Computed values

Sr2Ag2In, (101) slab, film thickness ~9 Å, plane indexed on the ordered lattice, Ca replacing the outermost Sr atoms; DFT-HSE06; calculated band gap: 0.0 eV
AcZn2VN4 (space group No. 121); DFT-HSE06; calculated band gap: 2.4 eV
FeCo6Pd (space group No. 156), (11-20) face, 3.8 Å thick layer; DFT-HSE06; calculated band gap: 0.0 eV
K2NiF4-type strontium orthotitanate; DFT-HSE06; calculated band gap: 3.5 eV; vs measured: band gap 3.25 eV (powder, photoelectrochemical photocurrent spectrum)
K2Mg2Si2O7 (space group No. 162), (10-10) face, 13.2 Å thick layer; DFT-r2SCAN; calculated band gap: 3.9 eV
La3IrNi2Zn3 (space group No. 189), (10-10) face, 12.3 Å thick layer; DFT-HSE06; calculated band gap: 0.0 eV
MgTe (magnesium telluride) (space group No. 166), isolated sheet, 2 monolayers; HSE06+D3; calculated band gap: 3.4 eV; vs measured: bulk MgTe (phase not stated): band gap 3.49 eV
Hf3Zr5O4 (space group No. 44); DFT-r2SCAN; calculated band gap: 0.0 eV